First-principles data

We ran MEAM (force field) on the (10-10) facet of CoMn (No. 166) (3.5 Å film) and found that its γ_surf is 1.72 J m⁻².
We ran PW91 on the (100) facet of TiNiGe2 (No. 31) (7.7 Å film) and found that its D(E) averaged from about 0.2 eV below to about 0.2 eV above EF is 0.615 states/eV per atom.
When a neutral Ge vacancy (site 2 of 3) in Si4CGe3 (R3m) (32-atom cell) is calculated with DFT-LDA, the D(E) averaged from about 0.4 eV below to about 0.4 eV above EF is 0.167 states/eV per atom.
We ran GGA-PBEsol on the (001) facet of trirutile-type MgTa2O6 (9.2 Å film) and found that its calculated lowest direct band-gap energy E_dir is 2.592 eV. Experiment gives bulk MgTa2O6 (P42/mnm) a band gap of 4.28 eV (absorption edge in optical transmission).
When the (010) facet of NaLiS2 (No. 12) (11.4 Å film) is calculated with GGA-PBEsol, the calculated energy gap is 1.05 eV.
When Ga5AlN6 (No. 157) is calculated with PBEsol+D3, the calculated lowest direct band-gap energy E_dir is 2.106 eV.
We ran GGA-PBE on the (010) surface of Li2CrO3 (Cc) (4.2 Å film) and found that its ionization potential is 3.17 eV.
When the (11-20) surface of In2CS (R3m) (7.7 Å film) is calculated with PET-OMat-S (machine-learned potential), the γ_surf is 0.71 J m⁻².
We ran rigid-ion Morse (force field) on the (010) facet of MgZn2O3 (No. 44) (19.4 Å film) and found that its γ_surf is 1.28 J m⁻².
We ran GGA-PBEsol on KLaSi2O6 (No. 31) and found that its average electron effective mass is 0.54 m0.
We ran optB88-vdW on Sb substituting for Se (next to 3 Mo) in NbMoSe4 (P-6m2) (6.25% Sb) (remark: doubtful) and found that its D(E) averaged from about 0.4 eV below to about 0.4 eV above EF is 0.516 states/eV per atom.
When a neutral O vacancy (next to 3 Al) in In2GaAlO6 (P-6m2) (30-atom cell) is calculated with DFT-LDA, the calculated largest gap near EF is 0.994 eV and the calculated energy of the lowest unoccupied state relative to the highest occupied state is 0.165 eV.
We ran GGA-PBE on V_As[0] (site 3 of 3) in Ga2Al2PAs3 (No. 1) (32-atom cell, from the pure elements) and found that its formation enthalpy is 3.73 eV.
When the (001) facet of wulfenite (PbMoO4) (No. 88) (9.0 Å film) is calculated with r²SCAN, the avg. NN distance rNN is 1.901 Å, the film thickness measured between the outermost atomic centers is 7.779 Å and the shortest nearest-neighbor distance is 1.738 Å.
We ran EAM (force field) on Ta2WMo2 (No. 69) (remark: without LO-TO splitting) and found that its top zone-centre optical mode is 248 cm⁻¹.
When wurtzite SiGe (No. 186) is calculated with GGA-PBEsol, the ΔHf is 0.03 eV per atom.
When AgNO2 (No. 44) is calculated with optB88-vdW, the calculated lowest direct band-gap energy E_dir is 1.587 eV.
We ran WC on NiO (No. 166) and found that its maximum atom-resolved spin moment is 1.326 Bohr magnetons. In experiments on it, the ordered moment is 2 μB (rhombohedral, for Ni, neutron diffraction).
We ran PBE+D3 on Al_Si in GeSiO4 (No. 82) (under +2.25% of biaxial strain in the (001) plane, 1 in 4) and found that its calculated largest gap near EF is 4.382 eV and its calculated energy of the lowest unoccupied state relative to the highest occupied state is 0.000 eV.
When Hf2SSe3 (Pm) is calculated with r2SCAN+rVV10, the average electron effective mass is 0.49 m0.
When Ta2N (No. 162) is calculated with GGA-PBEsol, the ΔHf is -1.07 eV per atom. In the lab, it shows a formation enthalpy of -270.7 kJ/mol (298.15 K, combustion bomb calorimetry).
We ran r²SCAN on the (110) facet of B2 CoFe (5.9 Å film) (remark: doubtful) and found that its spin polarization around the Fermi energy is -56.92 %.
We ran PBE+D3(BJ) on LuTaS2Se2 (No. 6) and found that its a is 5.811 Å, its b-axis lattice constant is 3.621 Å, its c-axis length is 6.450 Å, its crystallographic density Dx is 7.072 g/cm³, its avg. NN distance rNN is 2.523 Å and its β (conventional cell) is 90.70 degrees.
We ran SevenNet-l3i5 (machine-learned potential) on zinc-blende GaSb (F-43m) and found that its longitudinal sound velocity vl (polycrystalline) is 2.949 km s⁻¹, its polycrystalline shear wave velocity is 1.769 km s⁻¹ and its θD^el is 189.0 K. Experiment gives GaSb (F-43m) a longitudinal speed of sound of 4.26 km/s (298 K), a transverse speed of sound of 2.52 km/s and a Debye temperature of 265 K (bulk value).
When CoNi3Ge2Si2 (No. 6) is calculated with GGA-PBE, the average nearest-neighbor distance around Co (CN = 10) is 2.517 Å.
When the (110) facet of Hf5C2N3 (No. 139) (6.8 Å film) is calculated with GGA-PBE (remark: doubtful: it includes the strain energy of another functional's geometry), the γ_surf is 1.69 J m⁻².
When Hf_Zr[0] in HfZr2TiO8 (No. 121) (24-atom cell) is calculated with RPBE, the calculated largest gap near EF is 3.523 eV and the calculated energy of the lowest unoccupied state relative to the highest occupied state is 3.523 eV.
When In5GaP2As4 (No. 6) is calculated with GGA-PBE, the a is 7.409 Å, the b-axis lattice constant is 4.262 Å and the c-axis length is 10.47 Å.
We ran rVV10 on a neutral Pd-on-Se antisite in PdSe2 (Pbca) (24-atom cell, Se-rich) and found that its formation enthalpy is 1.53 eV.
When Mg4Sn2SiGeN8 (No. 1) is calculated with GGA-PBE (remark: doubtful: it includes the strain energy of another functional's geometry), the ΔHf is -0.49 eV per atom.
We ran r²SCAN on Zn3Se2S (Imm2) and found that its ZnSe–ZnS mixing energy (F-43m endmembers as reference) is 6.025 meV/atom.
When a (11-20) film of MoP (about 10 Å thick, with Sb for the outermost P) is calculated with GGA-PBE, the D(E) averaged from about 0.2 eV below to about 0.2 eV above EF is 0.785 states/eV per atom.